rVV10 gives ZrSnSe4 (P-3m1) an average volume per atom of 26.6 A^3/atom. DFT (PBEsol) predicts that MnCoPtCu (Pmmm) has an average volume per atom of 12.3 A^3/atom. In the lab, VSi2 (P6422) shows a volume of 12.82 Å³/atom (diffraction). SevenNet-0 (machine-learned potential) gives C40 vanadium disilicide an average volume per atom of 12.8 A^3/atom. Experiment gives unstrained GeO2 (P42/mnm) a volume of 9.26 Å³/atom (diffraction). DFT (r2SCAN) predicts that argutite (germania) (+2% isotropic strain within the (100) plane) has an average volume per atom of 9.5 A^3/atom. DFT (PBEsol) gives Ca3Zn2O5 (R-3m) an average volume per atom of 11.8 A^3/atom. In the lab, Te (P3121) shows a volume of 34.00 Å³/atom (diffraction). PBE+D3(BJ) gives Te (Pmma) (remark: doubtful) an average volume per atom of 31.5 A^3/atom. DFT (PBE) gives PbSiC2 (P3m1) an average volume per atom of 14.4 A^3/atom. DFT (PBEsol) predicts that ThCo2Sn2 (P4/nmm) (↑↓↑↓ spin stacking of (110) planes) has an average volume per atom of 19.0 A^3/atom. Measurements on unstrained Zr (P63/mmc) find a volume of 23.28 Å³/atom (diffraction). DFT (PBE) gives α-zirconium (P63/mmc) (-3% isotropic strain within the (10-10) plane) an average volume per atom of 22.6 A^3/atom. DFT (PBE) predicts that ruthenium tetraboride (RuB4) (Pnnm) (pressure: 4 GPa) has an average volume per atom of 8.1 A^3/atom. As measured, unstrained VF2 (P42/mnm) has a volume of 12.44 Å³/atom (diffraction). MACE-MPA-0 (machine-learned potential) predicts that VF2 (P42/mnm) (+0.5% biaxial strain in the (001) plane) has an average volume per atom of 13.1 A^3/atom. DFT (r2SCAN) predicts that GaAl2AsSb2 (Imm2) (pressure: 6 GPa) has an average volume per atom of 24.9 A^3/atom.